Calculated properties

formula; symmetry; measured; theory; remark; result
Cu4Mn2O8TeZn; C2/m; -; r2SCAN+U; -; "largest atom-resolved magnetic moment 4.17 Bohr magnetons; saturation magnetisation μ_0M_s 0.00 T; magnetic energy difference ΔE = E_other − EFM (lowest-energy other order) -11 meV per magnetic atom"
As2BaO10V2; Cc; -; r2SCAN+U; the magnetic order is undecided; "largest atom-resolved magnetic moment 0.72 Bohr magnetons; saturation magnetisation μ_0M_s 0.00 T; magnetic energy difference ΔE = E_other − EFM (lowest-energy other order) -1 meV per magnetic atom"
MgFeGa; Cmcm; -; r²SCAN; -; "largest atom-resolved magnetic moment 2.67 Bohr magnetons; saturation magnetisation μ_0M_s 0.00 T; abs(P(EF)) 0.00 %; magnetic energy difference ΔE = E_other − EFM (lowest-energy other order) -72 meV per magnetic atom"
MoO12Ru2Sr4; R-3; -; r²SCAN; -; "largest atom-resolved magnetic moment 1.29 Bohr magnetons; saturation magnetisation μ_0M_s 0.00 T; magnetic energy difference ΔE = E_other − EFM (lowest-energy other order) -54.3 meV per magnetic atom"
CoMg4Ni; F-43m; -; r²SCAN; -; "largest atom-resolved magnetic moment 1.70 Bohr magnetons; saturation magnetisation μ_0M_s 0.16 T; abs(P(EF)) 5 %; magnetic energy difference ΔE = E_other − EFM (lowest-energy other order) 27 meV per magnetic atom"
Ti2TcO6; Imm2; -; r²SCAN; -; "largest atom-resolved magnetic moment 1.54 Bohr magnetons; saturation magnetisation μ_0M_s 0.00 T; magnetic energy difference ΔE = E_other − EFM (lowest-energy other order) -80 meV per magnetic atom"
Au7Fe2Nb; C2/m; -; r²SCAN; -; "largest atom-resolved magnetic moment 3.25 Bohr magnetons; saturation magnetisation μ_0M_s 0.00 T; abs(P(EF)) 0.00 %; magnetic energy difference ΔE = E_other − EFM (lowest-energy other order) -78 meV per magnetic atom"
CuO6Pt2Sc; Pm; -; r²SCAN; the magnetic order is undecided; "largest atom-resolved magnetic moment 0.59 Bohr magnetons; saturation magnetisation μ_0M_s 0.00 T; abs(P(EF)) 0.00 %; magnetic energy difference ΔE = E_other − EFM (lowest-energy other order) -1.8 meV per magnetic atom"
InO5RuSr; P21/c; -; r²SCAN; -; "largest atom-resolved magnetic moment 1.40 Bohr magnetons; saturation magnetisation μ_0M_s 0.00 T; magnetic energy difference ΔE = E_other − EFM (lowest-energy other order) -102 meV per magnetic atom"
FeMn3Sc2; P63/mmc; -; GGA-PBEsol; -; "largest atom-resolved magnetic moment 0.96 Bohr magnetons; saturation magnetisation μ_0M_s 0.21 T; abs(P(EF)) 0.00 %; magnetic energy difference ΔE = E_other − EFM (lowest-energy other order) 34 meV per magnetic atom"
Na5O4Ru; C2/m; -; r²SCAN; -; "largest atom-resolved magnetic moment 1.70 Bohr magnetons; saturation magnetisation μ_0M_s 0.00 T; magnetic energy difference ΔE = E_other − EFM (lowest-energy other order) -4 meV per magnetic atom"
Ca5Si2; Pbam; -; r²SCAN; -; "largest atom-resolved magnetic moment 0.06 Bohr magnetons; saturation magnetisation μ_0M_s 0.00 T; abs(P(EF)) 0.00 %; magnetic energy difference ΔE = E_other − EFM (lowest-energy other order) -18.2 meV per magnetic atom"
IrO5Ru; P42/mnm; -; r2SCAN+rVV10; the magnetic order is undecided; "largest atom-resolved magnetic moment 0.18 Bohr magnetons; saturation magnetisation μ_0M_s 0.00 T; abs(P(EF)) 0.00 %; magnetic energy difference ΔE = E_other − EFM (lowest-energy other order) -1 meV per magnetic atom"
h-indium manganite; P63cm; ordered moment = 3.25 μB (hexagonal manganite, for Mn, 1.5 K, neutron powder diffraction); r²SCAN; -; "largest atom-resolved magnetic moment 3.17 Bohr magnetons; saturation magnetisation μ_0M_s 0.27 T; magnetic energy difference ΔE = E_other − EFM (lowest-energy other order) -72 meV per magnetic atom"
Cu3NiO6; R-3; -; r2SCAN+U; -; "largest atom-resolved magnetic moment 1.32 Bohr magnetons; saturation magnetisation μ_0M_s 0.24 T; abs(P(EF)) 35 %; magnetic energy difference ΔE = E_other − EFM (lowest-energy other order) -43 meV per magnetic atom"
C2CrMgO6; C2/c; -; r2SCAN+U+rVV10; -; "largest atom-resolved magnetic moment 2.38 Bohr magnetons; saturation magnetisation μ_0M_s 0.00 T; magnetic energy difference ΔE = E_other − EFM (lowest-energy other order) -13 meV per magnetic atom"
Nb2O7V; P21; -; r2SCAN+U+rVV10; the magnetic order is undecided; "largest atom-resolved magnetic moment 0.78 Bohr magnetons; saturation magnetisation μ_0M_s 0.10 T; magnetic energy difference ΔE = E_other − EFM (lowest-energy other order) 0.0 meV per magnetic atom"
CoS6Sc2Sr; C2/m; -; r²SCAN; the magnetic order is undecided; "largest atom-resolved magnetic moment 0.95 Bohr magnetons; saturation magnetisation μ_0M_s 0.03 T; abs(P(EF)) 100 %; magnetic energy difference ΔE = E_other − EFM (lowest-energy other order) 0.0 meV per magnetic atom"
MnCo4InAl2; I4/mmm; -; r²SCAN; the magnetic order is undecided; "largest atom-resolved magnetic moment 3.42 Bohr magnetons; saturation magnetisation μ_0M_s 0.00 T; abs(P(EF)) 0.00 %; magnetic energy difference ΔE = E_other − EFM (lowest-energy other order) -17 meV per magnetic atom"
Zn11Fe2O14; R3m; -; r2SCAN+U; -; "largest atom-resolved magnetic moment 4.05 Bohr magnetons; saturation magnetisation μ_0M_s 0.00 T; magnetic energy difference ΔE = E_other − EFM (lowest-energy other order) -141 meV per magnetic atom"
La2MgNiO5; P-6m2; -; r2SCAN+U; -; "largest atom-resolved magnetic moment 1.43 Bohr magnetons; saturation magnetisation μ_0M_s 0.00 T; magnetic energy difference ΔE = E_other − EFM (lowest-energy other order) -3 meV per magnetic atom"
perovskite-type BHoRh3; -; -; r²SCAN; "4f moments left out; the magnetic order is undecided"; "largest atom-resolved magnetic moment 0.17 Bohr magnetons; saturation magnetisation μ_0M_s 0.08 T; abs(P(EF)) 4 %; magnetic energy difference ΔE = E_other − EFM (lowest-energy other order) 2 meV per magnetic atom"
C2FeV2; I4/mmm; -; r²SCAN; -; "largest atom-resolved magnetic moment 2.28 Bohr magnetons; saturation magnetisation μ_0M_s 0.00 T; abs(P(EF)) 0.00 %; magnetic energy difference ΔE = E_other − EFM (lowest-energy other order) -5 meV per magnetic atom"
BaCr2S5Sn; P-1; -; r²SCAN; the magnetic order is undecided; "largest atom-resolved magnetic moment 2.78 Bohr magnetons; saturation magnetisation μ_0M_s 0.33 T; magnetic energy difference ΔE = E_other − EFM (lowest-energy other order) 1 meV per magnetic atom"
Co2IrMn; P4/mmm; -; r²SCAN; -; "largest atom-resolved magnetic moment 3.46 Bohr magnetons; saturation magnetisation μ_0M_s 1.00 T; abs(P(EF)) 42 %; magnetic energy difference ΔE = E_other − EFM (lowest-energy other order) -81 meV per magnetic atom"
CrHo2O2S4; P21/c; -; r2SCAN+rVV10; 4f moments left out; "largest atom-resolved magnetic moment 2.38 Bohr magnetons; saturation magnetisation μ_0M_s 0.16 T; abs(P(EF)) 100 %; magnetic energy difference ΔE = E_other − EFM (lowest-energy other order) 7 meV per magnetic atom"
MnOS3Sr2; P2; -; r²SCAN; -; "largest atom-resolved magnetic moment 4.22 Bohr magnetons; saturation magnetisation μ_0M_s 0.00 T; magnetic energy difference ΔE = E_other − EFM (lowest-energy other order) -82 meV per magnetic atom"
CrB2 (chromium diboride); Cmmm; CrB2 (P6/mmm): ordered moment = 0.5 μB (for Cr, in a cycloidal order, by neutron scattering, on a very thin sample); r²SCAN; the magnetic order is undecided; "largest atom-resolved magnetic moment 2.04 Bohr magnetons; saturation magnetisation μ_0M_s 0.98 T; abs(P(EF)) 58 %; magnetic energy difference ΔE = E_other − EFM (lowest-energy other order) 1 meV per magnetic atom"
Ag5HgTi; P4/nmm; -; r²SCAN; the magnetic order is undecided; "largest atom-resolved magnetic moment 1.09 Bohr magnetons; saturation magnetisation μ_0M_s 0.02 T; abs(P(EF)) 4 %; magnetic energy difference ΔE = E_other − EFM (lowest-energy other order) 0.0 meV per magnetic atom"
Fe3Mg2O9Sb; P63/mcm; -; r2SCAN+U; -; "largest atom-resolved magnetic moment 3.77 Bohr magnetons; saturation magnetisation μ_0M_s 0.00 T; magnetic energy difference ΔE = E_other − EFM (lowest-energy other order) -240 meV per magnetic atom"
CoIrMn2; P4/mmm; -; r²SCAN; the magnetic order is undecided; "largest atom-resolved magnetic moment 3.65 Bohr magnetons; saturation magnetisation μ_0M_s 0.36 T; abs(P(EF)) 44 %; magnetic energy difference ΔE = E_other − EFM (lowest-energy other order) -42 meV per magnetic atom"
Co2Hf2NbN5; P21/m; -; r²SCAN; the magnetic order is undecided; "largest atom-resolved magnetic moment 1.96 Bohr magnetons; saturation magnetisation μ_0M_s 0.03 T; abs(P(EF)) 42 %"